AgInO2 (R-3m): theory against experiment

Lattice constant a
- calculated, DFT (PBE): 3.292 Å
- experiment: 3.277 Å (diffraction)
- experiment: 3.276 Å (3-layer polytype, powder X-ray diffraction)

Volume
- calculated, DFT (PBE): 13.83 Å³/atom
- calculated, DFT-LDA: 12.66 Å³/atom
- calculated, MACE-MPA-0 (machine-learned potential): 13.94 Å³/atom
- experiment: 14.63 Å³/atom (diffraction)

Lattice constant c
- calculated, DFT (PBE): 17.69 Å
- experiment: 18.878 Å (diffraction)

Band gap
- calculated, DFT-LDA: 0.00 eV
- calculated, DFT (PBE): 0.00 eV
- calculated, PBE+D3: 0.00 eV
- calculated, DFT (PBEsol): 0.00 eV
- experiment: 2.0 eV